DFT results

When a sheet of VSn2S6 (C2/m) (1 layer) is calculated with PET-OMat-S (machine-learned potential) (remark: doubtful: it includes the strain energy of another functional's geometry), the E<sub>form</sub> is -0.5 eV/atom.
We ran MACE-MPA-0 (machine-learned potential) on HfTi2Co3Ge2Si (Pm) and found that its E<sub>form</sub> is -0.7 eV/atom.
We ran PET-OMAD-S (machine-learned potential) on Nb2AsP (Imm2) and found that its E<sub>form</sub> is -0.9 eV/atom.
When ZnCdIn4O8 (F-43m) is calculated with PBE+D3(BJ), the E<sub>form</sub> is -1.5 eV/atom.
We ran LDA on a two-dimensional structure of trigonal YMoSe<sub>3</sub> (No. 156) (1 layer thick) and found that its E<sub>form</sub> is -0.7 eV/atom.
We ran PBE on monoclinic CoNiAl<sub>2</sub> (No. 4) (remark: doubtful: it includes the strain energy of another functional's geometry) and found that its E<sub>form</sub> is -0.5 eV/atom.
We ran LDA on AuAg9In2 (P4/mmm) (remark: doubtful: it includes the strain energy of another functional's geometry) and found that its E<sub>form</sub> is -0.1 eV/atom.
When 2H-GaS is calculated with PET-OMat-S (machine-learned potential) (remark: doubtful: it includes the strain energy of another functional's geometry), the E<sub>form</sub> is -0.6 eV/atom. In experiments on it, the formation enthalpy is -46.4 kcal/mol (298 K, combustion calorimetry).
When Au4CuAgSn6 (P3m1) is calculated with PBEsol, the E<sub>form</sub> is -0.2 eV/atom.
When ilmenite-type LiNbO3 (R-3) is calculated with PBE (remark: doubtful: it includes the strain energy of another functional's geometry), the E<sub>form</sub> is -2.6 eV/atom. Experiment gives LiNbO3 (R3c) a formation enthalpy of -1338 kJ/mol.
We ran MACE-MPA-0 (machine-learned potential) on hexagonal ZrNbN<sub>2</sub> (No. 187) and found that its E<sub>form</sub> is -1.4 eV/atom.
When a two-dimensional structure of monoclinic Bi<sub>2</sub>Sb<sub>2</sub>Se<sub>3</sub>Te<sub>3</sub> (No. 6) (1 layer thick) is calculated with r2SCAN+D3(BJ) (remark: doubtful: it includes the strain energy of another functional's geometry), the E<sub>form</sub> is -0.2 eV/atom.
We ran PBE on rhombohedral CdInAlO<sub>4</sub> (No. 160) and found that its E<sub>form</sub> is -1.9 eV/atom.
We ran PBEsol on tetragonal Pb<sub>4</sub>SnSe<sub>5</sub> (No. 139) and found that its E<sub>form</sub> is -0.5 eV/atom.
When Ga2AlAs2Sb (P3m1) is calculated with PBE, the E<sub>form</sub> is -0.3 eV/atom.
When a sheet of 6R-TaS2 (R3m) (1 layer) is calculated with r2SCAN (remark: doubtful: it includes the strain energy of another functional's geometry), the E<sub>form</sub> is -1.2 eV/atom.
When Bi2O2Se (I4/mmm) is calculated with PBE (remark: doubtful: it includes the strain energy of another functional's geometry), the E<sub>form</sub> is -0.9 eV/atom. Experimentally, Bi2O2Se (I4/mmm) has a formation enthalpy of -437.7 kJ/mol (298 K, temperature dependence of measured decomposition pressure).
We ran SevenNet-0+D3(BJ) (machine-learned potential) on monoclinic NbS<sub>2</sub>Cl<sub>2</sub> (No. 12) and found that its E<sub>form</sub> is -1.2 eV/atom.
When tetragonal Au<sub>4</sub>Ga<sub>2</sub>Sn<sub>4</sub>BiSb (No. 111) is calculated with PBE (remark: doubtful: it includes the strain energy of another functional's geometry), the E<sub>form</sub> is -0.1 eV/atom.
We ran PBE+D3(BJ) on trigonal Cd<sub>3</sub>STe<sub>2</sub> (No. 157) and found that its E<sub>form</sub> is -0.5 eV/atom.
We ran WC on SrAu2O4 (I41/a) (remark: doubtful: it includes the strain energy of another functional's geometry) and found that its E<sub>form</sub> is -1.2 eV/atom.
We ran LDA on cubic MnZn<sub>3</sub>S<sub>4</sub> (No. 221) and found that its E<sub>form</sub> is -0.6 eV/atom.
When GaSe (P63/mmc) is calculated with revPBE+D3(BJ) (remark: doubtful: it includes the strain energy of another functional's geometry), the E<sub>form</sub> is -0.4 eV/atom. Measurements on GaSe (phase not stated) find a formation enthalpy of -161.2 kJ/mol.
We ran PBE+D4 on cubic Rb<sub>2</sub>S (remark: doubtful: it includes the strain energy of another functional's geometry) and found that its E<sub>form</sub> is -1.1 eV/atom. Experiment gives Rb2S (Fm-3m) a formation enthalpy of -348.3 kJ/mol (298 K).